Pd₃Co (C2/c, no. 15)
functional: DFT (LDA)
mean atomic volume: 13.3 Å3/atom

MoWO₅ (I4mm, no. 107), at a pressure of 10 GPa
functional: DFT-PBE
mean atomic volume: 16.6 Å3/atom

HfTa₂NbC₄ (R3m, no. 160)
functional: MACE-MPA-0 (machine-learned potential)
mean atomic volume: 11.5 Å3/atom

18R-ZnS, starting from R3m structure 1
functional: DFT-PBEsol
mean atomic volume: 19.1 Å3/atom
measured: ZnS (P63mc): volume 19.81 Å³/atom (diffraction)

MgO (P4/mmm, no. 123)
functional: DFT (LDA)
mean atomic volume: 15.1 Å3/atom
measured: MgO (Fm-3m): volume 9.35 Å³/atom (300 K, diffraction)

ordered Si₀.₅Ge₀.₂₅Sn₀.₂₅ (Cm, no. 8)
functional: DFT-PBEsol
mean atomic volume: 23.9 Å3/atom

SnSi4C3Ge2 (R3m), at 4.5 GPa
functional: DFT-PBEsol
mean atomic volume: 14.7 Å3/atom

W₄S₃Se₄Te (Cm, no. 8)
functional: r2SCAN+D3(BJ)
mean atomic volume: 20.3 Å3/atom

Se2S (C2), -2% biaxial strain in the (001) plane
functional: PBE+D3(BJ)
mean atomic volume: 23.2 Å3/atom

CsCdI₂Br (Pmm2, no. 25)
functional: DFT-PBEsol
mean atomic volume: 37.5 Å3/atom

Be₂NiCo (Fm3̄m, no. 225)
functional: MACE-MPA-0 (machine-learned potential)
mean atomic volume: 8.8 Å3/atom

La₂BiAlO₆ (P4/mmm, no. 123)
functional: DFT (r2SCAN)
mean atomic volume: 14.1 Å3/atom

YBiV₂O₈ (I4̄, no. 82)
functional: DFT-PBEsol
mean atomic volume: 12.1 Å3/atom

VMn (Pm-3m), -1% biaxial strain in the (001) plane
functional: DFT-PBEsol
mean atomic volume: 11.2 Å3/atom
measured: unstrained VMn (Pm-3m): volume 12.19 Å³/atom (diffraction)

GaInAsSb (R3m, no. 160)
functional: optB86b-vdW
mean atomic volume: 29.3 Å3/atom

ordered Ge₀.₅Si₀.₅O₂ (Cmmm, no. 65), under biaxial strain of +3% in the (001) plane
functional: DFT-PBEsol
mean atomic volume: 9.0 Å3/atom

BiRu₂AsO₆ (R3, no. 146), under biaxial strain of +0.5% in the (0001) plane
functional: MACE-MPA-0 (machine-learned potential)
remark: doubtful: it relaxed to a cell whose proportions differ from the given one's by over 8%
mean atomic volume: 12.8 Å3/atom

CsMn₂P₂ (I4/mmm, no. 139), under biaxial strain of -0.8% in the (001) plane
functional: DFT-PBEsol
mean atomic volume: 20.2 Å3/atom
measured: unstrained CsMn2P2 (I4/mmm): volume 23.87 Å³/atom (diffraction)

Ge3Si3N8 (C2)
functional: DFT-PBEsol
mean atomic volume: 10.4 Å3/atom

Ti₆GaSn (P6̄m2, no. 187)
functional: DFT-PBE
mean atomic volume: 17.2 Å3/atom

Sc₈AlInN₁₀ (R3̄m, no. 166)
functional: PET-OMAD-S+D3(BJ) (machine-learned potential)
mean atomic volume: 10.7 Å3/atom

TaNb₂VN₄ (R3m, no. 160), at a pressure of 3 GPa
functional: SCAN
mean atomic volume: 10.2 Å3/atom

BaSnS₂ (P2₁/c, no. 14)
functional: PET-OMat-S (machine-learned potential)
mean atomic volume: 31.0 Å3/atom
measured: volume 28.57 Å³/atom (diffraction)

InTe (P6̄m2, no. 187)
functional: optB88-vdW
mean atomic volume: 37.7 Å3/atom
measured: InTe (Fm-3m): volume 29.22 Å³/atom (diffraction)

CoSe (P63/mmc)
functional: WC
mean atomic volume: 14.5 Å3/atom
measured: volume 15.12 Å³/atom (diffraction)

In4As3Sb (Cm)
functional: DFT-PBEsol
mean atomic volume: 29.7 Å3/atom

KSn2BiF2 (P-6m2), at 2 GPa
functional: rev-vdW-DF2
mean atomic volume: 22.1 Å3/atom

Cu₂SnS₃ (Cc, no. 9), uniaxial strain ∥ [010]: -2.4%
functional: DFT (r2SCAN)
mean atomic volume: 19.8 Å3/atom
measured: unstrained Cu2SnS3 (Cc): volume 20.11 Å³/atom (diffraction)

HfTa₃O₈ (Pmmm, no. 47), uniaxial strain ∥ [010]: -1.5%
functional: DFT-PBEsol
mean atomic volume: 11.8 Å3/atom

Pb₂HfZrO₆ (R3m, no. 160), uniaxial strain ∥ [112̄0]: +1%
functional: DFT-PBEsol
mean atomic volume: 14.4 Å3/atom

FeNiP₂Br₂ (Pm, no. 6)
functional: PET-MAD-S 1.6 (machine-learned potential)
mean atomic volume: 17.3 Å3/atom

Mn₂FeGe (Ama2, no. 40), uniaxial strain ∥ [001]: -1.5%
functional: DFT-PBE
mean atomic volume: 11.9 Å3/atom